DFT results

formula & symmetry & case & theory & remark & result & observed \\
\hline
cubic BAs & F$\bar{4}$3m & - & r2SCAN+D4 & - & energy of formation -0.13 eV/atom & - \\
chalcopyrite AgGaTe$_2$ & - & - & revPBE+D3 & - & lattice constant a 6.302 Å; lattice constant c 11.979 Å & a = 6.301, c = 11.96 Å (chalcopyrite, 298 K) \\
demicheleite-(I) (BiSI) & Pnma & - & r2SCAN+D3 & - & energy of formation -0.50 eV/atom & formation enthalpy = -120 kJ/mol, or -0.42 eV per atom (at 298 K, by electromotive force measurements) \\
K2NiF4-type Sr$_2$RuO$_4$ & - & - & r2SCANh & - & calculated least direct gap 1.06 eV & - \\
rocksalt NaI & - & - & r2SCAN+D3 & - & bulk modulus 19 GPa & bulk modulus = 15 GPa (isothermal, static compression) \\
B1 YSb & - & - & rev-vdW-DF2 & - & lattice constant a 6.155 Å & a = 6.163 Å (rock salt, powder XRD refinement) \\
cubic KZnF$_3$ & - & - & HSE06+D3 & - & electronic permittivity 2.19 & electronic permittivity = 2.17 (single crystal, infrared reflectivity at room temperature) \\
Nb5Ge3 & I4/mcm & - & r2SCAN+D4 & - & energy of formation -0.56 eV/atom & - \\
Na$_3$MoO$_4$Cl & P4/nmm & - & rev-vdW-DF2 & - & energy of formation -2.14 eV/atom & - \\
bixbyite Sc$_2$O$_3$ & - & - & r²SCAN & - & volume 11.9 Å³/atom & volume = 11.89 Å³/atom (296 K, diffraction) \\
P$_2$Se$_5$ & P2$_1$/c & geometry optimized at the r²SCAN+rVV10 level & G0W0 from PBE & - & calculated band gap 2.11 eV & - \\
NaCl-type BaTe & - & geometry optimized at the r²SCAN+rVV10 level & PBE0 & - & calculated band gap 2.95 eV & - \\
PbFCl-type BaClF & - & - & LDA & - & volume 21.5 Å³/atom & volume = 23.25 Å³/atom (diffraction) \\
Nd$_4$InSbS$_9$ & P4$_3$2$_1$2 & - & LDA & - & volume 22.6 Å³/atom & volume = 23.53 Å³/atom (293 K, diffraction) \\
CuN$_3$ & I4$_1$/a & - & GGA-PBEsol & - & energy of formation 0.52 eV/atom & formation enthalpy = 67.23 kcal/mol \\
corundum-type Mg$_4$Ta$_2$O$_9$ & - & - & HSEsol & without LO-TO splitting & top optical phonon 840 cm-1 & highest zone-centre phonon = 823 cm⁻¹ (powder, 84 K, Raman scattering) \\
CsCuS6 & P-1 & - & LDA & - & energy of formation -0.39 eV/atom & - \\
C15 TaCo2 & Fd-3m & - & B3LYP & - & volume 13.9 Å³/atom & volume = 12.59 Å³/atom (diffraction) \\
LaCuOTe & P4/nmm & - & B3LYP & - & calculated band gap 2.81 eV & band gap = 2.3 eV (ZrCuSiAs type, direct) \\
α-ThSi2-type LaSi2 & I41/amd & - & HSE06 & - & lattice constant a 4.398 Å; lattice constant c 13.477 Å & a = 4.28 Å (ThSi2 type) \\
Sr2SnSe5 & P21212 & on the r2SCAN+rVV10 structure & G0W0 and the Wannier-Mott model, for the lowest exciton, which may be dark or indirect & with the binding by the Wannier–Mott model & calculated optical gap 1.95 eV & - \\
B$_4$C & Cm & - & GGA-PBE & - & calculated band gap 2.90 eV & B4C (R-3m): band gap = 2.09 eV (boron carbide, exact stoichiometry not stated; later revised value) \\
diaoyudaoite (NaAl$_{11}$O$_{17}$) & - & - & r2SCAN0 & - & energy of formation -3.30 eV/atom & - \\
BaGa$_2$Ge$_2$O$_8$ & P2$_1$/c & - & HSE06+D3 & - & calculated least direct gap 5.39 eV & - \\
B$_6$P & R$\bar{3}$m & - & B3LYP & - & volume 8.8 Å³/atom & - \\
Fe$_4$O$_5$ & Cmcm & - & PBE0 & - & energy of formation -1.61 eV/atom & - \\
hexagonal Na$_3$Sb & - & - & PBE+D3 & - & lattice constant a 5.254 Å; lattice constant c 9.317 Å & a = 5.36, c = 9.5 Å (α, hexagonal) \\
AlOCl & Pmmn & - & r²SCAN & - & volume 15.4 Å³/atom & volume = 16.71 Å³/atom (diffraction) \\
Ba3MgSb2O9 & P63/mmc & - & r2SCAN0 & - & calculated least direct gap 6.37 eV & - \\
pyrite-type PtSb$_2$ & Pa$\bar{3}$ & - & MS2 & - & isotropic shear modulus 67.0 GPa; isotropic Young's modulus 170 GPa; isotropic Poisson's ratio 0.269; elastic constant C11 245 GPa; elastic constant C12 61.2 GPa; elastic constant C13 61.2 GPa & C11 = 260 GPa (pyrite, single crystal, 298 K, ultrasonic pulse-echo), C12 = 68 GPa (pyrite, single crystal, 298 K, ultrasonic pulse-echo) \\
YAlO$_3$ & Pnma & - & HSE06+D3 & - & static permittivity 15.5 & static permittivity = 15.7 (at 10 GHz) \\
Re$_2$Al & I4/mmm & - & PBE0 & - & lattice constant a 2.988 Å; lattice constant c 9.478 Å & a = 2.98, c = 9.58 Å (powder) \\